2H-SnS$_2$ (space group P-3m1, no. 164)
functional: GW (G0W0 from LDA)
computed direct band gap: 2.538 eV
lab value: smallest direct gap 2.88 eV (optical measurement)

GaIn$_3$P$_3$As (space group R3m, no. 160), +2% biaxial (0001) strain at constant perpendicular cell length
functional: DFT (PBE)
strain energy: 8.655 meV atom⁻¹
mean in-plane normal stress in the tension-positive convention: 2.557 GPa

MoNbN2 (space group P4/mmm)
functional: DFT (PBEsol)
remark: without LO-TO splitting
maximum zone-center phonon frequency (no LO-TO splitting): 465 cm-1

NbMg$_{14}$Ca (space group P-6m2, no. 187)
functional: DFT (PBEsol)
computed E$_{gap}$: 0.00 eV

TiZrSi$_2$ (space group P2$_1$/m, no. 11)
functional: MACE-MPA-0 (machine-learned potential)
ΔH$_f$: -0.82 eV per atom

AlBa$_2$SbO$_6$ (space group P4/mmm, no. 123)
functional: DFT (PBEsol)
K$_0$: 152 GPa

Mg4CuSe5 (space group I4/mmm)
functional: SevenNet-0 (machine-learned potential)
remark: without LO-TO splitting
maximum zone-center phonon frequency (no LO-TO splitting): 236 cm-1

Sn$_2$ZrBa$_3$O$_9$ (space group P4/mmm, no. 123)
functional: vdW-DF2
m$_e$*: 0.24 m₀

PtMoS$_4$ (space group P2/m, no. 10)
functional: DFT (LDA)
density of electronic states g(E) within roughly 0.2 eV on either side of the Fermi level: 0.563 states/eV per atom

Al$_2$AsSb (space group R3m, no. 160)
functional: DFT (LDA)
computed E$_{gap}$: 0.51 eV

GaCuBSe$_4$ (space group I-4, no. 82)
functional: MACE-MPA-0 (machine-learned potential)
C$_{44}$: 26.35 GPa

bcc Fe (space group Im-3m, no. 229)
functional: LDA (VWN)
density of electronic states g(E) within roughly 0.2 eV on either side of the Fermi level: 0.993 states/eV per atom
average v$_F$: 4.119 10⁵ m/s
spin polarization ratio near the Fermi energy: 41.36 %
maximum site-projected spin moment: 2.101 μB
lab value: ordered moment 2.2 μB (bcc, for Fe, 0 K, neutron diffraction)

SnSi$_2$CGe$_2$ (space group Imm2, no. 44), +0.8% [010] uniaxial strain
functional: DFT (PBE)
average volume per atom: 19.9 Å3/atom

NiAg$_2$O$_2$F (space group P-3m1, no. 164)
functional: DFT (r2SCAN)
net magnetization: 0.17 Bohr magnetons per atom

Sn$_4$PbTe$_5$ (space group I4/mmm, no. 139)
functional: DFT (PBE)
ΔH$_f$: -0.31 eV per atom

monoclinic InSe (space group C2/m, no. 12), +0.75% [010] uniaxial strain
functional: PBE+D3
strain energy: 0.225 meV atom⁻¹
uniaxial tensile stress (negative in compression): 0.351 GPa

Zn$_2$SSe (space group P-4m2, no. 115), (110) biaxial strain, ε = +0.75%
functional: DFT (PBE)
hole conductivity effective mass (directional harmonic mean): 0.306 m₀
strain energy: 0.533 meV atom⁻¹
mean in-plane normal stress in the tension-positive convention: 0.590 GPa

NbTaY$_2$O$_8$ (space group C2, no. 5), (010) biaxial strain, ε = +1.5%
functional: DFT (PBE)
average volume per atom: 12.7 Å3/atom

TlYS2 (space group R-3m)
functional: GLLB-SC
hole conductivity effective mass (directional harmonic mean): 0.384 m₀

NiB (space group Cmcm), +1.5% uniaxial strain along [001]
functional: r2SCAN+rVV10
computed E$_{gap}$: 0.00 eV
lab value: unstrained NiB (Cmcm): band gap 0 eV (metallic, no gap)

SnMg$_3$Se$_2$Te$_2$ (space group Pmmm, no. 47)
functional: DFT (r2SCAN)
density of electronic states g(E) within roughly 0.2 eV on either side of the Fermi level: 0.044 states/eV per atom

rock-salt RbCl (space group Fm-3m)
functional: DFT (r2SCAN)
m$_e$*: 0.42 m₀
lab value: electron mass 1.03 m_e (polaron mass, cyclotron resonance)

AlGaP$_2$ (space group Cm, no. 8)
functional: DFT (r2SCAN)
hole conductivity effective mass (directional harmonic mean): 0.370 m₀

Ge3Si11 (space group R3m), +0.5% uniaxial strain along [0001]
functional: DFT (PBEsol)
remark: doubtful: the gap is so narrow that the bands may be inverted
hole conductivity effective mass (directional harmonic mean): 0.193 m₀